Computed values

La<sub>3</sub>Bi<sub>6</sub>SbAs<sub>2</sub> [C2/m] by GGA-PBEsol -> average distance between Sb and its 12 nearest neighbours 3.432 Å, average distance between As and its 12 nearest neighbours 3.402 Å
NiAg4 [I4/m] by HSE -> calculated E<sub>g</sub> 0.0 eV
SrCo<sub>2</sub>Ga<sub>2</sub> [I4/mmm] by r²SCAN (remark: without LO-TO splitting) -> top zone-centre optical mode 290 cm^-1
ordered LiMg<sub>0.5</sub>Zn<sub>0.5</sub>As [P-4m2] by GGA-PBEsol -> B<sub>0</sub> 54 GPa
LaAu<sub>2</sub>Sn<sub>2</sub> [I4/mmm], keeping the LaAu<sub>2</sub>Ge<sub>2</sub> lattice by HSE -> calculated E<sub>g</sub> 0.0 eV
KCdSbBrCl<sub>5</sub> [P1] by PET-MAD-S 1.6+D3(BJ) (machine-learned potential) -> cell volume per atom 31 Å³/atom
Sc<sub>2</sub>HfO<sub>5</sub> [Cmcm] by r²SCAN -> cell volume per atom 13 Å³/atom
B20 manganese silicide [P2<sub>1</sub>3], +2.25% biaxial (001) strain at constant perpendicular cell length by optB86b-vdW -> magnetic moment 0.5 μ_B/atom [experiment: unstrained MnSi (cubic B20, P213): saturation moment per atom 0.2 μB (single crystal, SQUID magnetometry)]
Ti<sub>3</sub>Si<sub>2</sub> [P4/mbm] by GGA-PBEsol -> N(E) within ~0.2 eV of E<sub>F</sub> 0.847 states/eV per atom
Ta3P5 [Cmcm], +3% biaxial strain in the (010) plane, other dimensions held by vdW-DF-cx -> N(E) within ~0.4 eV of E<sub>F</sub> 0.506 states/eV per atom
In<sub>6</sub>PAs<sub>5</sub> [P-4m2] by PET-MAD-S 1.6 (machine-learned potential) -> cell volume per atom 28 Å³/atom
Hg<sub>4</sub>SnSe<sub>5</sub> [I4/mmm] by r2SCAN+SOC -> heat of formation -0.2 eV/atom
AuPd [Pmmn] by GGA-PBEsol -> EPC constant λ 0.146, electron mean free path at 300 K 35.23 nm
ordered Mg<sub>0.25</sub>Cd<sub>0.75</sub>S<sub>0.5</sub>Te<sub>0.5</sub> [Amm2] by HSE -> cell volume per atom 30 Å³/atom
NaScPb<sub>2</sub>O<sub>6</sub> [R3], +1% biaxial (10-10) strain at constant perpendicular cell length by HSE12s -> calculated E<sub>g</sub> 2.0 eV
NbRh<sub>2</sub>Al<sub>3</sub> [P4/mmm], (001) biaxial strain, ε = +1% by PET-OMat-S (machine-learned potential) -> cell volume per atom 15 Å³/atom
MoPt2-type VPt2 [Immm], +1% biaxial strain in the (001) plane by HSE -> cell volume per atom 14 Å³/atom [experiment: unstrained VPt2 (Immm): volume 14.39 Å³/atom (diffraction)]
PbGe<sub>2</sub>SeTe<sub>2</sub> [P3m1] by HISS -> calculated E<sub>g</sub> 1.1 eV
KLiPdCl6 [P312], -1.6% biaxial strain in the (11-20) plane by GGA-PBEsol -> E<sub>strain</sub> 0.967 meV per atom, average of the two in-plane principal stresses (tension taken as positive) -0.362 GPa
Ir<sub>5</sub>Co [P4/mmm] by HSE -> calculated E<sub>g</sub> 0.0 eV
ZnGePAs [Cc] by LDA -> cell volume per atom 20 Å³/atom
BeZn<sub>4</sub>SeTe<sub>4</sub> [Imm2], (001) biaxial strain, ε = -0.75% by GGA-PBEsol -> calculated lowest direct bandgap 1.381 eV
ordered Cd<sub>0.5</sub>Hg<sub>0.5</sub>Se<sub>0.25</sub>Te<sub>0.75</sub> [R3m] by r²SCAN -> unit cell dimension a 4.580 Å, lattice parameter c 44.68 Å, density ρ 6.675 g/cm^3, average nearest-neighbor distance 2.772 Å
TiNbMo [Imma] by r²SCAN -> density ρ 7.415 g/cm^3, average nearest-neighbor distance 2.780 Å, unit cell dimension a 5.211 Å, lattice constant b 5.449 Å, lattice parameter c 7.468 Å, avg. NN distance at the Ti site (16 neighbors) 3.150 Å